Calculated properties

[PBEsol] As1 Pt1 (P6₃/mmc): volume = 17.6 Å³ per atom
[PET-OMat-S (machine-learned potential)] CsCl-type RuTi: longitudinal speed of sound in a polycrystal = 6.442 km/s, transverse speed of sound in a polycrystal = 3.581 km/s, elastic Debye temperature = 485.6 K
[PBEsol] pyrochlore Dy₂Hf₂O₇, +1.5% uniaxial strain along [110]: density = 9.308 g/cm³, mean distance to the nearest neighbour = 2.108 Å, shortest distance from O to its first shell of neighbours = 2.049 Å, longest distance from O to its first shell of neighbours = 2.267 Å, mean transverse strain = -0.408 %
[r²SCAN] Mg1 Y1 (P6̄m2): transverse speed of sound in a polycrystal = 1.696 km/s, elastic Debye temperature = 186.2 K
[CHGNet 0.3.0 (machine-learned potential)] Ge1 Sb2 Se1 Te3, two-dimensional (2D) nanosheet, -0.5% uniaxial strain along a shortest lattice vector: energy relative to the unstrained cell = 0.022 meV/atom, uniaxial stress, positive in tension = -0.066 N/m
[PBE] In2 O3 S3 V2 (C2), -0.8% biaxial strain in the (001) plane: longest distance from O to its first shell of neighbours = 2.143 Å, strain normal to the (001) plane = 0.678 %
[PBE+D3(BJ)] LuTlPI (R3m) (remark: without LO-TO splitting): highest zone-center phonon frequency = 263 cm⁻¹
[r²SCAN] Pt2 S2 Se4 Ti1, two-dimensional (2D) nanosheet: mean electron effective mass = 0.89 electron masses
[PBE] Au2 Cu1 Sn3 (P3̄m1): density of states within about 0.4 eV of the Fermi level = 0.338 states/eV per atom
[PBEsol] α-quartz silicon(IV) oxide (P3₂21), -1% biaxial strain in the (0001) plane: computed band gap = 5.74 eV [lab value: unstrained SiO2 (quartz, P3121): band gap 9.0 eV (approximate)]
[r²SCAN] cubic double perovskite Sr₂CaWO₆: computed smallest direct gap = 2.999 eV [lab value: Sr2CaWO6 (double perovskite, P21/c): band gap 3.51 eV (powder, optical gap quoted from earlier work)]
[PBEsol] Ca1 In2 Si2 (P4mm), +1% biaxial strain in the (001) plane: lattice constant a = 4.393 Å, lattice constant c = 7.107 Å, density = 3.946 g/cm³, mean distance to the nearest neighbour = 2.780 Å, shortest distance from Si to its first shell of neighbours = 2.692 Å, longest distance from Si to its first shell of neighbours = 3.195 Å
[LDA] Cu1 Ir1 (P4/mmm): computed band gap = 0.00 eV
[rigid-ion Morse (force field)] Mg1 O4 Si1 Zn1 (Imma) (remark: without LO-TO splitting): highest zone-center phonon frequency = 900 cm⁻¹
[r²SCAN] Bi1 S3 Sb1, two-dimensional (2D) nanosheet (remark: doubtful): ionization potential = 6.39 eV
[PBEsol] Bi2 Sr1 V1 (I4/mmm): density of states within about 0.2 eV of the Fermi level = 0.570 states/eV per atom, spin polarisation near the Fermi level = 43.07 %, shear modulus (Hill average) = 23.93 GPa, Young's modulus (Hill average) = 59.81 GPa, elastic constant C11 = 74.28 GPa, elastic constant C12 = 27.20 GPa